Simulation summary

NiAs-type VS by WC => density of states within about 0.2 eV of the Fermi level 0.773 states/eV per atom, mean Fermi velocity 3.456 10⁵ m/s
B1 CdTe by r²SCAN => volume 28.2 Å³/atom; vs experiment: CdTe (F-43m): volume 34.01 Å³/atom (diffraction)
MoSTe, sheet, uniaxial Δa/a_0 = +2%, with a the shortest lattice vector by r²SCAN (remark: doubtful) => ionization energy 5.98 eV
monoclinic Bi3Se4Br (#12), +0.8% uniaxial strain parallel to [010] by GGA-PBEsol => longest distance from Se to its first shell of neighbours 2.843 Å, mean transverse strain -0.238 %
trigonal Ta3Nb3V2N8 (#156) by GGA-PBEsol => volume 10.1 Å³/atom
trigonal HfZrSnSe6 (#156), (0001) in-plane biaxial strain of -1% by PBE+D3(BJ) => strain normal to the (0001) plane 0.503 %
HfSnS4 (Pc) by AM05+U => calculated band gap 0.35 eV
trigonal LiBS2 (#156), under uniaxial strain of +2% in the [0001] direction, other dimensions fixed by DFT-LDA => lowest optical phonon at the zone centre (negative if imaginary) 123.3 cm⁻¹
tetragonal CdInTeSe (#123) by GGA-PBE => calculated band gap 0.00 eV
rhombohedral LaTaO2Te2 (#166) by GGA-PBEsol => energy of formation -1.45 eV/atom
YSc2In2N5 (Immm), +0.8% biaxial strain in the (001) plane by HSEsol => calculated smallest direct gap 1.974 eV
SrPbTi2O6 (I-42m), +2.25% biaxial strain in the (110) plane, other dimensions held by SevenNet-0 (machine-learned potential) => energy relative to the unstrained cell -1.637 meV/atom, mean in-plane stress, positive in tension 2.948 GPa
cubic ordered GaAs0.75P0.25 (#215) by HSE => calculated smallest direct gap 1.716 eV; vs experiment: GaAs0.75P0.25 (alloy, F-43m): band gap 1.72 eV (film, photoluminescence)
orthorhombic CdFeCr2O6 (#26) by PBE+U => lattice constant a 7.623 Å, lattice constant b 5.203 Å, lattice constant c 5.328 Å
Y2Ge2S5, sheet by vdW-DF => electron affinity 5.60 eV
3R-MoS2 (#160) by SevenNet-l3i5+D3(BJ) (machine-learned potential) (remark: without LO-TO splitting) => top optical phonon 460 cm-1; vs experiment: MoS2 (P63/mmc): highest zone-centre phonon 470 cm⁻¹ (300 K, infrared reflectivity)